First-principles data

GGA-PBEsol predicts that Ag₄In (P6̄m2) (+1.2% biaxial strain in the (0001) plane) (remark: doubtful) has an electronic density of states near the Fermi level (within about 0.2 eV) of 0.253 states/eV per atom. As measured, unstrained InSb (F-43m) has a volume of 33.98 Å³/atom (diffraction). PET-OMAD-S (machine-learned potential) gives wurtzite InSb (P63mc) (-1.5% uniaxial strain along [1-100]) a cell volume per atom of 34.4 Å³/atom. rev-vdW-DF2 gives AlB2N3 (P3m1) (at 1 GPa) a ΔV/V0 of -6.368 %. When IrO2 (P42/mnm) is measured, the highest zone-centre phonon is 752 cm⁻¹ (rutile, A1g, highest of Raman-active modes only, Raman scattering). vdW-DF-C09 gives rutile-type IrO₂ (remark: without LO-TO splitting) a highest phonon wavenumber at q = 0 (without LO–TO splitting) of 765 cm⁻¹. rev-vdW-DF2 predicts that NaLaPb₂O₆ (I4̄2m) (on the lattice of NaLaSn2O6) has an orientationally averaged effective hole mass (harmonic average) of 0.646 m_e. PBE+D3(BJ) predicts that GaS (R3m) (+1.2% uniaxial strain along [0001]) has an electron band mass of 0.45 m_e. GGA-PBE predicts that Al2TaNbO8 (Cm) (+2% biaxial strain in the (010) plane, other dimensions held) has a mean NN distance of 1.895 angstrom, a d_min(O–first shell) of 1.810 angstrom and a maximum distance from O to its first-shell neighbors of 2.240 angstrom. GGA-PBE gives YScGaN₃ (P3m1) (on the lattice of YScInN3) an electron band mass of 0.41 m_e. As measured, CaTiO3 (Pnma) has an electronic permittivity of 6 (square of refractive index). GGA-PBE predicts that cubic perovskite CaTiO₃ has a min. optical phonon freq. at Γ (imag. as negative) of -147.2 cm⁻¹ and a ⟨ε∞⟩ of 6.306. PET-OMat-S (machine-learned potential) predicts that CuNiRh₂F₁₂ (P1̄) has a GH of 26.75 GPa and an aggregate Young's modulus Y (VRH) of 64.81 GPa. vdW-DF2 predicts that Zr2Nb3C2N3 (R3m) (at 6 GPa) has an electronic density of states near the Fermi level (within about 0.2 eV) of 0.370 states/eV per atom. GGA-PBE predicts that ScAlO₃ (R3m) has a min. optical phonon freq. at Γ (imag. as negative) of 199.1 cm⁻¹, a ⟨ε∞⟩ of 4.063, an orientationally averaged refractive index in the long-wavelength limit of 2.016 and an optical anisotropy Δn (ne − no) of -0.113. r2SCAN+D3(BJ) predicts that ScB₇P₈ (Pmm2) has a ΔHf of 0.04 eV per atom. PBE0@PBE predicts that ZnSiN₂ (P3m1) (+2.25% biaxial strain in the (0001) plane) has a theoretical band gap Eg of 2.55 eV. revPBE predicts that NiSi₃P₄ (I4̄2m) (+1.5% uniaxial strain along [110]) has a theoretical band gap Eg of 0.23 eV. GGA-PBE predicts that RuCo₃GeSi₃ (R3) has a magnetization M of 0.12 μB/atom. GGA-PBEsol gives PtPdSi (Pm) a d_min(Pt–first shell) of 2.378 angstrom and a maximum distance from Pt to its first-shell neighbors of 2.910 angstrom. TPSS gives ZrTaSi2 (Pmc21) a theoretical band gap Eg of 0.00 eV. LDA predicts that Hf₅Co₄Ni (P4/mmm) (+3% biaxial strain in the (001) plane, other dimensions held) has an electronic density of states near the Fermi level (within about 0.2 eV) of 1.039 states/eV per atom and a highest spin magnetic moment among all atomic sites of 0.000 μB. GFN1-xTB (tight binding) gives hcp Cu (P6₃/mmc) (-2.4% biaxial strain in the (11-20) plane) a min. optical phonon freq. at Γ (imag. as negative) of 70.78 cm⁻¹. GGA-PBEsol predicts that Ru₂Rh₃Co₃ (P3m1) (+3% biaxial strain in the (0001) plane) has a cell volume per atom of 13.0 Å³/atom. HSEsol predicts that Y2InGaO6 (P-6m2) (at 8 GPa) has a theoretical band gap Eg of 4.07 eV. PET-OMat-S (machine-learned potential) predicts that Ta2NbN3 (Imm2) (+2.4% uniaxial strain along [001]) has a cell volume per atom of 11.2 Å³/atom. PW91 predicts that Pt₆Au₅Zn (P6̄m2) has an electronic density of states near the Fermi level (within about 0.4 eV) of 0.511 states/eV per atom.